{"compound": "ordered CdS₀.₂₅Se₀.₂₅Te₀.₅", "space_group": "No. 115", "method": "DD-r2SCANH", "calculated largest energy gap near the Fermi level [eV]": 1.651, "calculated gap between the highest occupied and lowest unoccupied levels [eV]": 1.651}
{"compound": "Y₄BiAs₂Se", "space_group": "No. 10", "system": "Ta_Y (next to 3 As, 2 Bi and 1 Se), 1 in 16", "method": "HSE12s", "density of states within about 0.4 eV of the Fermi energy [states/eV per atom]": 0.251}
{"compound": "TaWC₂", "space_group": "No. 187", "method": "SOGGA", "density of states within about 0.2 eV of the Fermi energy [states/eV per atom]": 0.437}
{"compound": "ZrTiTa2Si8", "space_group": "Pmm2", "system": "Mn substituting for Ti, 1 in 4", "method": "DFT (PBEsol)", "energy of substitution [eV]": 1.94}
{"compound": "barium triselenide (BaSe₃)", "space_group": "No. 7", "expt.": "BaSe3 (P-421m): band gap = 1.6 eV (powder, optical absorption edge)", "method": "GW (G₀W₀@PBEsol)", "calculated largest energy gap near the Fermi level [eV]": 1.347, "calculated gap between the highest occupied and lowest unoccupied levels [eV]": 1.347}
{"compound": "SrH₂S₂", "space_group": "No. 164", "method": "HSE06+D3", "average electron effective mass [m₀]": 0.62}
{"compound": "FeCo₇(11-20)", "space_group": "No. 187", "system": "6.1 Å film", "method": "HISS", "spin polarization near the Fermi level [%]": 62.82, "largest on-site spin moment [μ_B]": 3.372}
{"compound": "Ge₃Se₄(110)", "space_group": "No. 12", "system": "3.6 Å film", "method": "r2SCAN meta-GGA", "calculated band gap [eV]": 0.00}
{"compound": "Mg₃AgCu₂(110)", "space_group": "No. 123", "system": "4.4 Å film", "method": "DFT (PBEsol)", "remark": "doubtful", "density of states within about 0.2 eV of the Fermi energy [states/eV per atom]": 0.467}
{"compound": "ordered Ta₀.₇₅Nb₀.₂₅W₂", "space_group": "No. 8", "method": "PET-OMAD-S (machine-learned potential)", "G_VRH [GPa]": 92.76, "VRH-averaged elastic modulus E [GPa]": 247.6, "highest Γ-point phonon frequency of the simulation cell [cm-1]": 238.6, "ΔE_mix vs. Cmcm TaW₂ and Cmcm NbW₂ [meV atom⁻¹]": 0.859, "ν (Hill average)": 0.335, "polycrystalline P-wave velocity [km/s]": 4.567}
{"compound": "W₂Mo₈Cr(100)", "space_group": "No. 12", "system": "22.9 Å film", "method": "r2SCAN+rVV10", "specific surface energy [J/m2]": 4.08}
{"compound": "ordered Mg₂Si₀.₂₅Sn₀.₇₅(111)", "space_group": "No. 221", "system": "11.5 Å film", "method": "HISS", "calculated band gap [eV]": 0.82}